Calculated properties

| Crystal | Space group | System | Functional | V/N [Å³/atom] | lab value |
|---|---|---|---|---|---|
| ordered Mg$_{0.4}$Zn$_{0.6}$O | #8 | - | rigid-ion Morse (force field) | 11.8 | - |
| 1T-stannic selenide | - | -0.75% uniaxial strain along [1-100] | PET-OMat-S+D3(BJ) (machine-learned potential) | 25.7 | unstrained SnSe2 (P-3m1): volume = 25.73 Å³/atom (diffraction) |
| CaSrHf2O6 | P4/mmm | - | PBEsol | 13.8 | - |
| SrLaCuO$_4$ | #65 | - | PET-OMAD-S (machine-learned potential) | 13.1 | - |
| ordered Mg$_{0.5}$Zn$_{0.5}$Se | #156 | +1.6% biaxial strain in the (0001) plane | PBEsol | 24.7 | - |
| MgCuAsBr | P4/mmm | - | PET-OMat-S (machine-learned potential) | 20.1 | - |
| In2PAs | P3m1 | - | PBE | 28.0 | - |
| Hf3ZrO8 | P-4m2 | at 12 GPa | PET-MAD-S 1.6 (machine-learned potential) | 10.6 | - |